DFT results

- Ir-Al compound Ir5Al (space group Cmmm): r2SCAN volume 14.1 Å^3/atom
- C10H8N8Pt (space group C2/c): r2SCAN+rVV10 volume 10.6 Å^3/atom
- Ba2CaB6O12 (space group R-3): r2SCAN volume 12.5 Å^3/atom [lab value: volume = 12.48 Å³/atom (diffraction)]
- RbAuI2Br2 (space group P21/c): r2SCAN+rVV10 volume 35.7 Å^3/atom
- Cr-Rh-Pt compound CrRh2Pt8 (space group C2/m): r2SCAN volume 14.9 Å^3/atom
- thallium bismuth vanadium oxide (TlBi3V2O10) (space group P1): r2SCAN volume 16.2 Å^3/atom
- FeSbO2At (space group P21/m): r2SCAN+rVV10 volume 21.6 Å^3/atom
- V-Cr-Co-Pt compound VCrCoPt (space group Pmmm): r2SCAN volume 13.4 Å^3/atom
- Ca6Pb2NH (space group Fm-3m): r2SCAN volume 24.0 Å^3/atom
- W-Ir compound WIr3 (space group Pmmn): r2SCAN volume 14.5 Å^3/atom [lab value: WIr3 (P63/mmc): volume = 14.35 Å³/atom (diffraction)]
- Y6Cu5Al (space group Cmmm): r2SCAN volume 21.3 Å^3/atom
- vanadium gallium phosphide (V12Ga3P) (space group Pmmm): r2SCAN volume 13.3 Å^3/atom
- Ca-Ag-Sn compound Ca3Ag2Sn (space group P4/mmm): r2SCAN volume 26.0 Å^3/atom
- Y2Pd3Ag2 (space group C2/m): r2SCAN volume 19.7 Å^3/atom
- cubic perovskite ScRh3B: r2SCAN volume 13.7 Å^3/atom [lab value: volume = 13.56 Å³/atom (diffraction)]
- Fr2AgSbBr6 (space group Fm-3m): r2SCAN+rVV10 volume 34.8 Å^3/atom